DFT results

La2CuP2O in C2/m, under biaxial strain of -1% in the (001) plane
functional: PBEsol
calculated band gap E_g: 0.00 eV

Na2InGaTe4 in Amm2
functional: PBE0
calculated band gap E_g: 1.88 eV

MnCo2Al in Fm-3m, -0.75% biaxial strain in the (001) plane
functional: PBEsol
calculated band gap E_g: 0.00 eV

SrPbHf2O6 in Pmma, 33% unlike-species pairs, Pmma ordering
functional: HSE06
calculated band gap E_g: 4.68 eV

AgBi2Sb in Pmmm
functional: BEEF-vdW
calculated band gap E_g: 0.00 eV

AgAlSnS4 in C2, on the lattice of AgAlGeS4
functional: HSEsol
calculated band gap E_g: 2.01 eV

KFeAlH6 in P312, in the unit cell of KOsAlH6
functional: evGW0@PBEsol
calculated band gap E_g: 2.22 eV

LiBC4N4 in P-43m
functional: DD-RSH-CAM
calculated band gap E_g: 10.86 eV

B2PAs in I-42d, +1.6% strain applied along the [001] axis
functional: HSE06
calculated band gap E_g: 1.81 eV

CaMg2CdTe3Se in Fmm2
functional: sX-LDA
calculated band gap E_g: 0.69 eV

VPtGe in P2_1/m
functional: PBEsol
calculated band gap E_g: 0.00 eV

C7H5P in Pc
functional: r²SCAN0
calculated band gap E_g: 4.63 eV

CoIn2TiO6 in R3, under biaxial strain of +2.25% in the (0001) plane
functional: PBEsol+DMFT
calculated band gap E_g: 2.39 eV

bismuth oxytelluride in I4/mmm
functional: HSE06
remark: doubtful
calculated band gap E_g: 0.44 eV

Nb3BC3 in Imm2
functional: r2SCAN
calculated band gap E_g: 0.00 eV

Zr4HfSiN2 in P-6m2, under biaxial strain of +2.4% in the (0001) plane
functional: r2SCAN
calculated band gap E_g: 0.00 eV

ZrSnTe4 in Cmc21, +0.75% uniaxial strain along [010]
functional: HSE06+D3
calculated band gap E_g: 0.68 eV

Ti3FeS6 in R-3
functional: PBEsol+SOC
calculated band gap E_g: 0.00 eV

CoAu3 in Pm-3m, in the unit cell of CoPt3
functional: r²SCAN+rVV10
calculated band gap E_g: 0.00 eV

CuHg2InSe4 in Cm
functional: r2SCAN
calculated band gap E_g: 0.00 eV

Ta3WTi2C6 in P-3m1, +0.5% uniaxial strain along [11-20]
functional: r²SCAN+rVV10
calculated band gap E_g: 0.00 eV

wolframite-type GaTaO4 in P2/c
functional: SCAN+rVV10
calculated band gap E_g: 4.03 eV
measured: band gap 4.61 eV (powder, diffuse reflectance)

FePt2Mn in Pmmm
functional: HISS
remark: not the ground state; doubtful: the cell isn't fully relaxed
calculated band gap E_g: 0.00 eV

CsBiTe2 in R3m
functional: TASK
calculated band gap E_g: 1.93 eV

URuB4 in Cmmm, uniaxial [001] strain of +3%, laterally clamped
functional: HSE06
calculated band gap E_g: 0.00 eV

CdZn2STe2 in C222, under biaxial strain of -1% in the (001) plane
functional: r²SCAN+SOC
calculated band gap E_g: 0.19 eV

PbSnS2 in Amm2, under biaxial strain of -1% in the (001) plane
functional: evGW@r²SCAN
calculated band gap E_g: 0.60 eV
measured: unstrained PbSnS2 (Pnma): optical gap 1.05 eV

Na3Tl3Ga2N6 in P-6
functional: LDA
calculated band gap E_g: 0.00 eV

hexagonal zinc telluride in P6_3mc, under biaxial strain of -1.6% in the (10-10) plane
functional: LDA
calculated band gap E_g: 1.03 eV
measured: ZnTe (P63mc): band gap 2.3 eV (nanostructure, micro-photoluminescence of single nanowires at room temperature)

KYHfTiO6 in F-43m
functional: HSE06
calculated band gap E_g: 3.81 eV

Ag3InSb2 in Cmcm
functional: HSE06
calculated band gap E_g: 0.00 eV

indium pyrosilicate in C2/m, under biaxial strain of -3% in the (010) plane
functional: LDA
calculated band gap E_g: 2.80 eV